bismuth oxyselenide (Bi2O2Se) in I4/mmm by PBEsol → electronic dielectric constant 12.9; vs lab value: electronic permittivity = 13.3 (single crystal, in the basal plane, infrared reflectivity fit)
2H-SnS2 in P-3m1 by r²SCAN+D4 → bulk modulus B0 34 GPa; vs lab value: bulk modulus = 27.9 GPa
magnesium aluminate spinel in Fd-3m by PBE (remark: the highest polar mode's) → zone-centre transverse optical phonon frequency 643 1/cm
CsCl-type cesium bromide in Pm-3m by HSE06+D3 → Debye temperature 149 K; vs lab value: Debye temperature = 130 K (CsCl type, calorimetric)
rock-salt ZrN in Fm-3m by vdW-DF3-opt2 → lattice parameter along the a axis 4.574 angstrom; vs lab value: a = 4.585 Å (fcc metal lattice, 298 K)
cadmium thiogallate (CdGa2S4) by vdW-DF2 → heat of formation -0.74 eV atom⁻¹
Mg3Al2Si3O12 in Ia-3d by PBEsol → effective isotropic shear modulus μ 88.0 GPa, E_iso 224 GPa, isotropic Poisson ratio ν 0.275, elastic modulus C11 285 GPa, elastic modulus C12 107 GPa, elastic modulus C13 107 GPa; vs lab value: shear modulus = 89.6 GPa (pyrope, 298 K, Voigt-Reuss-Hill average), Poisson's ratio = 0.274 (295 K, Voigt-Reuss-Hill average of measured elastic constants), C11 = 296.2 GPa (pyrope, garnet, single crystal, 298 K), C12 = 117 GPa (pyrope, garnet, single crystal, 298 K)
antifluorite potassium selenide by B3LYP → theoretical band-gap energy 3.27 eV
pyrite iron(II) disulfide in Pa-3 by vdW-DF2 → effective isotropic shear modulus μ 100 GPa, E_iso 232 GPa, isotropic Poisson ratio ν 0.158, elastic modulus C11 285 GPa, elastic modulus C12 27.0 GPa, elastic modulus C13 27.0 GPa; vs lab value: shear modulus = 132.5 GPa (pyrite, isotropic polycrystalline average), Young's modulus = 286.8 GPa (pyrite, 298 K, average value), Poisson's ratio = 0.137 (pyrite), C11 = 381.8 GPa (pyrite, single crystal, 298 K), C12 = 31 GPa (pyrite, single crystal, 298 K)
rhombohedral bismuth ferrite by r²SCAN+D3 → m_spin(Fe) 3.74 Bohr magnetons; vs lab value: ordered moment = 4.11 μB (rhombohedrally distorted perovskite, single crystal, for Fe)
orthorhombic tungsten ditelluride by r²SCAN0 → total magnetic moment per atom 0.00 μ_B/atom
Cd4P2I3 in Pbca by r²SCAN+rVV10, corrected for spin-orbit coupling → theoretical smallest valence-to-conduction band separation at the same k-point 1.94 eV
cubic boron arsenide by rVV10 → zone-centre transverse optical phonon frequency 669 1/cm; vs lab value: zone-centre TO phonon = 695 cm⁻¹ (zinc blende, Raman scattering)
Ir2Nd in Fd-3m by vdW-DF-cx → lattice parameter along the a axis 7.608 angstrom; vs lab value: a = 7.605 Å (C15 Cu2Mg type)
MgCu2-type Al2Sc by r²SCAN+rVV10 → crystal cohesive energy 4.43 eV atom⁻¹
double perovskite WCaSr2O6 in P2_1/c, r2SCAN-optimized structure by G0W0@HSE06 → theoretical smallest valence-to-conduction band separation at the same k-point 5.63 eV; vs lab value: band gap = 3.51 eV (double perovskite, powder, optical gap quoted from earlier work)
monoclinic Ni3Ta by r²SCAN, corrected for spin-orbit coupling → heat of formation -0.34 eV atom⁻¹
Ba2B10O17 in P-1 by vdW-DF2 → heat of formation -2.79 eV atom⁻¹
orthorhombic beryllium silicon nitride by r²SCAN+rVV10 → effective isotropic shear modulus μ 188 GPa, E_iso 447 GPa, isotropic Poisson ratio ν 0.187, elastic modulus C11 530 GPa, elastic modulus C12 127 GPa, elastic modulus C13 80.6 GPa
cubic barium fluoride in Fm-3m by PBE+D3 (remark: without LO-TO splitting) → top zone-centre optical mode 237 1/cm; vs lab value: highest zone-centre phonon = 240.9 cm⁻¹ (fluorite, single crystal, 300 K, Raman spectroscopy)
FeV2O4 in Fd-3m by HSE06+D3 (remark: D3 may have made this false) → atomic volume 10.6 Å³/atom; vs lab value: volume = 10.79 Å³/atom (diffraction)
OsAl2 in I4/mmm by revPBE+D3 → lattice parameter along the a axis 3.136 angstrom, c lattice constant 8.229 angstrom; vs lab value: a = 3.162, c = 8.302 Å
Ruddlesden-Popper strontium orthotitanate by AM05 → atomic volume 13.5 Å³/atom; vs lab value: volume = 13.58 Å³/atom (diffraction)
dolomite calcium magnesium carbonate in R-3 by BLYP → effective isotropic shear modulus μ 42.9 GPa, E_iso 110 GPa, isotropic Poisson ratio ν 0.283, elastic modulus C11 183 GPa, elastic modulus C12 61.3 GPa, elastic modulus C13 49.4 GPa; vs lab value: shear modulus = 45.7 GPa (dolomite, single crystal, 298 K, isotropic average), Young's modulus = 116.6 GPa (dolomite), Poisson's ratio = 0.295 (dolomite), C11 = 205 GPa (ultrasonic), C12 = 68.5 GPa (Brillouin scattering), C13 = 57.4 GPa (dolomite)